Simulation summary

We ran DFT-LDA on hexagonal CsAcO$_2$ (P6$_3$/mmc) (remark: without LO-TO splitting) and found that its top optical phonon is 400 cm⁻¹.

We ran HSE06 hybrid DFT on trigonal Ba$_3$Ga$_3$Ge$_2$SbO$_{14}$ (P321) and found that its density is 5.485 g/cm³, its mean distance to the nearest neighbour is 1.912 Å, its lattice constant a is 8.633 Å, its lattice constant c is 5.216 Å and its mean distance from the Ba site to its 8 nearest neighbours is 2.802 Å.

When trigonal CsHgInI$_6$ (P312) is calculated with DFT-LDA (remark: doubtful), the hole mass (harmonic mean over directions) is 2.114 m_e.

When monoclinic PbHg$_4$S$_3$Se$_2$ (C2/m) is calculated with r2SCAN meta-GGA, the volume is 23.1 Å³ per atom.

When YPt2Ag (I4/mmm) is calculated with BEEF-vdW, the volume is 18.9 Å³ per atom.

When orthorhombic Pd$_4$ZnCuAl$_2$ (Cmmm) is calculated with HSEsol (remark: without LO-TO splitting), the top optical phonon is 300 cm⁻¹.

When cubic TaTiMn$_4$ (F-43m) is calculated with WC, the density of states within about 0.2 eV of the Fermi level is 1.547 states/eV per atom, the spin polarisation near the Fermi level is -2.73 % and the largest spin moment on one atom is 0.331 μB.

When trigonal Pb$_5$SnTe$_6$ (P-3m1) is calculated with DFT (PBEsol) (remark: without LO-TO splitting), the top optical phonon is 126 cm⁻¹.

We ran HSE06 hybrid DFT on MgMn3SeSTe2 (Pm) (on the lattice of MgCd3SeSTe2) and found that its largest spin moment on one atom is 4.567 μB.

When MoO$_3$-II is calculated with r2SCAN+rVV10, the lowest optical phonon at the zone centre (negative if imaginary) is 99.24 cm⁻¹.

Experimentally, unstrained AuSn4 (Aea2) has a volume of 24.84 Å³/atom (diffraction). When eta-AuSn4 (Ccce) (+1.6% biaxial strain in the (001) plane) is calculated with r2SCAN meta-GGA, the volume is 25.9 Å³ per atom.

When hexagonal CsPbCO$_3$F (P-6m2) is calculated with EV93, the mean electronic relative permittivity is 3.135, the long-wavelength refractive index (mean over directions) is 1.771 and the birefringence (extraordinary less ordinary index) is -0.143.